Simulation summary

rVV10+SOC gives a K2TlCl3(001) slab (Immm) (film thickness 6.7 Å) a conduction band minimum below the vacuum level of 1.8 eV.
rev-vdW-DF2 predicts that a MgC2(100) slab (P42/mnm) (film thickness 15.7 Å) has a conduction band minimum below the vacuum level of 4.4 eV.
DFT-LDA gives a 2D slab of SnSe (P21/m) (2-layer stack) (remark: doubtful: the cells may differ in a second way, such as a distortion that only some of them made, so their differences needn't come from the stated change) a conduction band minimum below the vacuum level of 3.9 eV. Experimentally, SnSe (orthorhombic (GeS-type, Pnma)) has an electron affinity of 4.03 eV ((100) face, photoemission plus optical absorption).
DFT (r2SCAN) gives a HgSnSe(11-20) slab (P3m1) (film thickness 6.2 Å) a conduction band minimum below the vacuum level of 3.6 eV.
GAM predicts that a (110)-oriented slab of ordered Mg0.5Zn0.5Te (~11 Å thick, outermost Te replaced by S) has a conduction band minimum below the vacuum level of 3.6 eV.
DFT-LDA gives a 2D slab of HfPtS3Se (Pm) (1L) (remark: doubtful) a conduction band minimum below the vacuum level of 5.5 eV.
DFT (r2SCAN) predicts that the (100) surface of Li2MgTiO4 (I-4m2) (8.1 Å film) has a conduction band minimum below the vacuum level of 2.5 eV.
DFT (r2SCAN) gives the (110) surface of B2PAs (I-42d) (6.6 Å film) a conduction band minimum below the vacuum level of 4.9 eV.
DFT (r2SCAN) gives a CaTiN2(100) slab (Pmmn) (film thickness 9.0 Å) a conduction band minimum below the vacuum level of 2.2 eV.
DFT (PBEsol) predicts that a half-Heusler ScNiSb(110) slab (film thickness 12.8 Å) has a conduction band minimum below the vacuum level of 3.8 eV.
HISS predicts that a 2D slab of MgAl2Se4 has a conduction band minimum below the vacuum level of 3.1 eV.
hybrid DFT (HSE06) gives a monoclinic RuP4(010) slab (film thickness 11.6 Å) a conduction band minimum below the vacuum level of 4.6 eV.
DFT (PBEsol) predicts that a (100)-oriented slab of BaMgAsF (~11 Å thick, indexed on the ordered crystal's axes, outermost As replaced by Sb) has a conduction band minimum below the vacuum level of 2.8 eV.
r2SCAN+D3(BJ) predicts that a sheet of HfSe3 (P21/m) (2 layers) has a conduction band minimum below the vacuum level of 5.0 eV.
DFT (r2SCAN) gives a (100)-oriented slab of K2CaBr4 (~12 Å thick, indexed on the ordered crystal's axes, outermost Br replaced by Cl) a conduction band minimum below the vacuum level of 1.2 eV.
hybrid DFT (HSE06) gives a 2D slab of CrPd2O6 a conduction band minimum below the vacuum level of 7.4 eV.